With DFT-HSE06, we obtain for Si substituting for P in Na3InP2O8 (space group C2/m) (1 in 8) a calculated widest gap near the Fermi level of 3.384 eV, a calculated gap between filled and empty levels of 2.022 eV, a net spin moment of the cell of 1 μB and a largest spin moment on one atom of 0.695 μB.

With DFT-HSE06, we obtain for Bi replacing Ga (BiGa) in wurtzite gallium phosphide (space group P6₃mc) (dopant: Bi, 6.25%) a calculated widest gap near the Fermi level of 1.196 eV and a calculated gap between filled and empty levels of 1.196 eV. Measurements on GaP (P63mc) find a band gap of 2.19 eV (nanostructure, film, 10 K, photoluminescence excitation).